crystal  space group  method  volume per atom [A^3/atom]  observed
Heusler Mn2VGa  Fm-3m  r2SCAN+rVV10  13.7  volume = 14.15 Å³/atom (diffraction)